Computed values

RuTiSb (space group F-43m, No. 216), on the lattice of TiNiSb by DFT (PBEsol) -> density of states within about 0.2 eV of the Fermi level 1.357 states/eV per atom, mean Fermi velocity 2.493 10⁵ m/s, Drude plasma energy (mean over directions) 4.087 eV, resistivity times mean free path, ρλ (mean over directions) 8.496 10⁻¹⁶ Ω m²
Sc2Ge3Te6 (space group R3m, No. 160) by rVV10 -> calculated band gap 0.00 eV
ordered Sn0.5Ge0.5 (space group Pmma, No. 51) by r2SCAN meta-GGA -> lattice constant a 4.312 Å, lattice constant b 4.337 Å, lattice constant c 6.171 Å, density 5.507 g/cm³, mean distance to the nearest neighbour 2.599 Å
ordered Pt5Ga0.5Al0.5P (space group Pmmm, No. 47) by DFT (PBEsol) -> density of states within about 0.4 eV of the Fermi level 0.208 states/eV per atom
BiScNa2Sb (space group P4/nmm, No. 129), at 0.5 GPa by DFT (PBEsol) -> volume 29.6 Å³/atom
AlCuTi2 (space group Pmmm, No. 47), on the lattice of Mn2CuAl by DFT (PBEsol) -> calculated band gap 0.00 eV
MnLi4F8 (space group P2, No. 3) by PBE+U -> energy of formation -2.94 eV/atom
GeSi2 (space group I-4m2, No. 119) by DFT (PBEsol) -> volume 20.8 Å³/atom
AuS (space group F-43m, No. 216) by DFT (PBEsol) -> density of states within about 0.2 eV of the Fermi level 0.756 states/eV per atom, mean Fermi velocity 5.616 10⁵ m/s, shear modulus (Hill average) 6.90 GPa, Young's modulus (Hill average) 20.19 GPa, energy relative to the wurtzite structure 0.85 meV/atom, Poisson's ratio (Hill average) 0.463
InCrV2O8 (space group C2/m), -1% biaxial strain in the (001) plane by PET-OMat-S (machine-learned potential) -> volume 13.1 Å³/atom
cubic SnSrO3 (space group Pm-3m, No. 221), at 16 GPa by DFT (PBEsol) (remark: doubtful) -> hole mass (harmonic mean over directions) 0.928 m_e
HfZrO4 (space group P-4m2), +1.6% uniaxial strain along [110] by HSE06@PBE -> calculated smallest direct gap 6.257 eV
ordered Ga0.75In0.25N (space group P3m1, No. 156) by r2SCAN meta-GGA -> energy of formation -0.45 eV/atom
Y2MoN2O2 (space group P-6m2), at 2.5 GPa by HSE06 hybrid DFT -> calculated band gap 0.00 eV
BeSnS2 (space group P-6m2, No. 187) by rVV10 -> energy of formation -0.66 eV/atom
ordered InSe0.5S0.5 (space group R3m, No. 160) by PET-OMAD-S+D3(BJ) (machine-learned potential) -> elastic constant C44 18.24 GPa
HfSSe, sheet by HSE06@PBE -> ionization energy 6.30 eV
Li2O (space group Fm-3m) by GW (G0W0 from PBE) -> calculated smallest direct gap 7.644 eV
Sn3Ge3As8 (space group R-3m) by DFT (PBE) -> calculated band gap 0.00 eV
Sr2ZrTiO6 (space group P4mm) by DFT (PBE) -> volume 13.5 Å³/atom
rock-salt AgCl (space group Fm-3m), started as P21/m by DFT-LDA -> volume 19.2 Å³/atom; vs experiment: volume = 21.33 Å³/atom (diffraction)
BiNbSe4 (space group P-6m2), -1.2% biaxial strain in the (0001) plane by PBE+D3(BJ) -> lattice constant a 3.523 Å, lattice constant c 13.23 Å, density 7.215 g/cm³, mean distance to the nearest neighbour 2.751 Å, shortest distance from Se to its first shell of neighbours 2.617 Å, longest distance from Se to its first shell of neighbours 2.885 Å
anatase TiO2, -3% biaxial strain in the (100) plane, other dimensions held by GFN1-xTB (tight binding) (remark: doubtful) -> hole mass (harmonic mean over directions) 1.176 m_e; vs experiment: unstrained TiO2 (anatase, I41/amd): hole mass = 0.8 m_e (298 K)
ordered Sr0.5Ca0.5Al2Si2 (space group P2/m, No. 10) by MACE-MPA-0 (machine-learned potential) -> lowest optical phonon at the zone centre (negative if imaginary) 109.2 cm⁻¹
Sb2S3, sheet, +1.6% biaxial strain in its plane by HSE06@PBE -> electron affinity 4.35 eV
AlSbP2Cl2 (space group P2/m, No. 10) by DFT (PBEsol) -> lattice constant a 4.832 Å, lattice constant b 3.894 Å, lattice constant c 7.129 Å, density 3.557 g/cm³, mean distance to the nearest neighbour 2.378 Å, β of the conventional cell 101.4 °
zinc-blende SiGe (space group F-43m) by DFT-LDA -> energy of formation 0.02 eV/atom
Ni3Mn3SbP2 (space group P-6, No. 174), -1.2% biaxial strain in the (0001) plane by MACE-MPA-0 (machine-learned potential) -> volume 12.7 Å³/atom
NbTaCN (space group Pmm2, No. 25), +3% uniaxial strain along [010] by r2SCAN meta-GGA -> density of states within about 0.2 eV of the Fermi level 0.538 states/eV per atom, mean Fermi velocity 3.668 10⁵ m/s, energy relative to the unstrained cell 14.45 meV/atom, uniaxial stress, positive in tension 13.34 GPa
NiCoCaAs2 (space group I-4m2, No. 119) by DFT (PBE) -> net moment 0.20 μB/atom
Bi2Te3-type In2Te3 by PBE+D3(BJ) -> volume 30.0 Å³/atom; vs experiment: In2Te3 (F-43m): volume = 35.18 Å³/atom (diffraction)
rock-salt ScS (space group Fm-3m, No. 225), -1.5% biaxial strain in the (110) plane by PET-OMAD-S (machine-learned potential) (remark: without LO-TO splitting) -> top optical phonon 363 cm-1